Simulation summary

Crystal & Symmetry & experimental value & Method & Result \\
\hline
Cd$_4$As$_2$I$_3$ & Pa$\bar{3}$, cubic & a = 12.993 Å (diffraction) & B3LYP & cell parameter a 13.489 angstrom \\
titanium dibromide & P$\bar{3}$m1, trigonal & a = 3.629, c = 6.492 Å (CdI2 type) & LAK & cell parameter a 3.937 angstrom; lattice parameter c 6.270 angstrom \\
antifluorite beryllium carbide & - & a = 4.34 Å (CaF2 type) & r2SCAN & cell parameter a 4.321 angstrom \\
calcium tungsten oxide & I4$_1$/a, tetragonal & a = 5.242, c = 11.372 Å (scheelite, 298 K, X-ray diffraction) & SCAN & cell parameter a 5.229 angstrom; lattice parameter c 11.301 angstrom \\
terbium indate & P6$_3$cm, hexagonal & a = 6.309, c = 12.307 Å (273 K, diffraction) & BLYP & cell parameter a 6.445 angstrom; lattice parameter c 12.504 angstrom \\
CaMg$_2$Bi$_2$ & P$\bar{3}$m1, trigonal & a = 4.73, c = 7.68 Å (Al2CaSi2 type, X-ray diffraction) & LAK & cell parameter a 4.809 angstrom; lattice parameter c 7.796 angstrom \\
lacunar spinel GaV$_4$Se$_8$ & F$\bar{4}$3m, cubic & a = 10.135 Å (diffraction) & PBE & cell parameter a 10.236 angstrom \\
NaCl-type thorium mononitride & - & a = 5.16 Å (NaCl type) & PBE & cell parameter a 5.173 angstrom \\
TeCl4 & C2/c & - & vdW-DF3-opt2 & cell parameter a 16.673 angstrom; unit-cell parameter b 10.400 angstrom; lattice parameter c 14.884 angstrom; β angle 116.77 degrees \\
La$_5$Si$_3$ & I4/mcm, tetragonal & a = 7.95 Å & r2SCAN0 & cell parameter a 8.033 angstrom; lattice parameter c 14.073 angstrom \\
Cs$_2$HgSn$_3$S$_8$ & P2$_1$2$_1$2$_1$, orthorhombic & a = 7.667, b = 12.341, c = 17.901 Å (293 K, diffraction, on the paper's own axes) & PBEsol & cell parameter a 7.684 angstrom; unit-cell parameter b 12.350 angstrom; lattice parameter c 17.909 angstrom \\
Nb$_2$AlC MAX phase & - & a = 3.107, c = 13.888 Å (X-ray diffraction) & B3LYP & cell parameter a 3.153 angstrom; lattice parameter c 13.846 angstrom \\
tetragonal thallium monosulfide & I4/mcm, tetragonal & a = 7.77, c = 6.79 Å & revPBE & cell parameter a 8.211 angstrom; lattice parameter c 7.064 angstrom \\
CdSc$_2$S$_4$ & Fd$\bar{3}$m, cubic & a = 10.733 Å (spinel) & r2SCANh & cell parameter a 10.769 angstrom \\
Cs$_2$Ag$_2$TiS$_4$ & P4$_2$/mcm, tetragonal & a = 6.024, c = 13.566 Å (153 K, X-ray diffraction) & r2SCAN & cell parameter a 6.058 angstrom; lattice parameter c 13.796 angstrom \\
tetragonal potassium dioxide & I4/mmm, tetragonal & a = 5.72 Å (C11a type, tetragonal, face-centred tetragonal cell setting) & BLYP & cell parameter a 4.014 angstrom; lattice parameter c 6.832 angstrom \\
α-NbO2 & I41/a & a = 13.7, c = 5.99 Å (powder neutron diffraction) & r2SCAN & cell parameter a 13.728 angstrom; lattice parameter c 5.990 angstrom \\
RbBiGeS$_4$ & P2$_1$/c, monoclinic & - & r2SCAN+rVV10 & cell parameter a 6.570 angstrom; unit-cell parameter b 6.784 angstrom; lattice parameter c 17.804 angstrom; β angle 108.32 degrees \\
K₃SmAs₂S₈ & C2/c, #15 & - & PBE+D3 & cell parameter a 10.315 angstrom; unit-cell parameter b 18.528 angstrom; lattice parameter c 8.780 angstrom; β angle 116.65 degrees \\
ErAG garnet & - & a = 11.983 Å (295 K, diffraction) & rev-vdW-DF2 & cell parameter a 11.986 angstrom \\
chalcopyrite cadmium silicon arsenide & - & a = 5.884, c = 10.882 Å (chalcopyrite, 298 K) & r2SCAN+D4 & cell parameter a 5.897 angstrom; lattice parameter c 10.889 angstrom \\
calcium magnesium silicide & Pnma, orthorhombic & a = 7.475, b = 4.427, c = 8.315 Å (296 K, diffraction, on the paper's own axes) & revPBE+D3 & cell parameter a 7.312 angstrom; unit-cell parameter b 4.359 angstrom; lattice parameter c 8.119 angstrom \\
sulvanite-type copper niobium selenide & - & a = 5.655 Å (powder XRD) & vdW-DF-cx & cell parameter a 5.601 angstrom \\
clinopyroxene calcium magnesium metasilicate & - & a = 9.743, b = 8.923, c = 5.251 Å (on the paper's own axes) & vdW-DF2 & cell parameter a 9.944 angstrom; unit-cell parameter b 9.056 angstrom; lattice parameter c 5.360 angstrom; β angle 105.93 degrees \\